## Cd<sub>14</sub>TiSe<sub>16</sub> [Pma2, No. 28]
r²SCAN+rVV10 results
shear modulus: 13 GPa
Young's modulus: 36 GPa

## Ta3Ni11Te2 [I4/mmm]
r2SCAN results
shear modulus: 45 GPa
Young's modulus: 112 GPa

## BaCd<sub>2</sub>WN<sub>4</sub> [I-42m, No. 121]
HSE06 results
calculated band gap: 2.07 eV

## MnTi2O6 [C2/m]
r²SCAN+U results
magnetic moment: 0.00 μB/atom

## BaZnSi [P-6m2]
r2SCAN results
density: 4.78 g/cm³
energy above competing phases: -29 meV/atom
cohesive energy: 3.19 eV/atom
states at Fermi level: 0.25 per eV per atom

## Nb<sub>12</sub>WC<sub>13</sub> [R-3, No. 148]
r2SCAN results
volume: 11.2 Å³/atom

## Na<sub>6</sub>WN<sub>4</sub> [P4<sub>2</sub>/nmc, No. 137]
r2SCAN results
magnetic moment: 0.00 μB/atom

## Pa2GeO6 [P-1]
r2SCAN results
mean surface energy of the equilibrium shape: 0.20 J/m²
share of the equilibrium shape on its main form of face: 82 %
flatness of the equilibrium shape: 8.11
elongation of the equilibrium shape: 1.12
sphericity of the equilibrium shape: 0.47

## Li<sub>10</sub>Mg<sub>9</sub>Ta<sub>4</sub>O<sub>24</sub> [P1, No. 1]
HSE06 results
calculated band gap: 6.14 eV

## zinc blende cadmium oxide
r²SCAN+rVV10 results
volume: 16.1 Å³/atom
measured: CdO (Fm-3m): volume = 12.94 Å³/atom (diffraction)

## Hf3TaCd2B6 [P3m1]
r2SCAN results
mean surface energy of the equilibrium shape: 1.51 J/m²
share of the equilibrium shape on its main form of face: 51 %
flatness of the equilibrium shape: 2.34
elongation of the equilibrium shape: 1
sphericity of the equilibrium shape: 0.82
formation energy of a 5 nm particle: -0.561 eV per atom

## Cs<sub>4</sub>Rb<sub>2</sub>MgV<sub>2</sub>PoO<sub>8</sub> [P-3m1, No. 164]
r2SCAN results
bulk modulus: 27 GPa

## Sr<sub>2</sub>Nb<sub>2</sub>SiO<sub>7</sub> [Pmc2<sub>1</sub>, No. 26]
r2SCAN results
electronic permittivity by r2SCAN: 5.61

## ZnIn2GeN4 [I-42m]
r2SCAN results
density: 6.57 g/cm³
cohesive energy: 3.83 eV/atom

## Mg<sub>2</sub>Ir<sub>5</sub>BeB<sub>2</sub>(110) surface [P4/mbm, No. 127]
r2SCAN results
work function: 4.52 eV

## BeHf<sub>6</sub>Cl<sub>12</sub> [R-3, No. 148]
r²SCAN+rVV10 results
formation energy: -1.85 eV/atom